Simulation summary

At the Boltzmann equation in r2SCAN level, Cs2Mo3O10 (C2/c) shows a mean width of the phonons, as a share of their frequency, at 300 K by the Boltzmann equation in r2SCAN of 24.64 %.
According to r2SCANh, olivine-type Al2BeO4 has a volume of 8 Å³ per atom. As measured, Al2BeO4 (Pnma) has a volume of 8.12 Å³/atom (298 K, diffraction).
According to PBEsol, a (110) slab of In2LiRu (Fm-3m) has a surface energy of 1.1 J/m².
At the HSE06 level, Ba2O5Sc2 (Ima2) shows a theoretical least direct gap of 4.32 eV, a theoretical band gap with spin-orbit coupling of 4.31 eV, a density of 5.05 g/cm³ and an energy above competing phases of 23 meV/atom.
According to r2SCANh, of the electrons alone, at long wavelengths, Ga3In2O12Y3 (Ia-3d) has a birefringence of 0.000 and a refractive index of 1.927.
At the strained cells' levels (r2SCAN, without spin-orbit coupling) level, Ruddlesden–Popper O7Sn2Sr3 (Cmc21) shows a holes' deformation potential of 2.2 eV.
According to r2SCAN, BIrRh (Pnma) has a volume of 12 Å³ per atom.
At the r2SCAN+rVV10 level, GaAlTe3 (Cc) shows a shear modulus of 19 GPa and a Young's modulus of 48 GPa.
According to HSE06, CdMg2Se3 (Cc) has a lattice thermal conductivity in its best direction at 300 K by the Boltzmann equation in HSE06 of 6.74 W/(m K).
According to r2SCAN+rVV10, a (021) slab of HgNa2S2 (Pbca) has a surface energy of 0.4 J/m².
At the r2SCAN, harmonic level, AgF5Zn2 (Cmcm) shows a root-mean-square displacement of F along one axis at 298 K by r2SCAN of 0.132 Å.
At the r2SCAN level, a (023) slab of Cd2RhTh (Cmcm) shows a work function of 3.6 eV.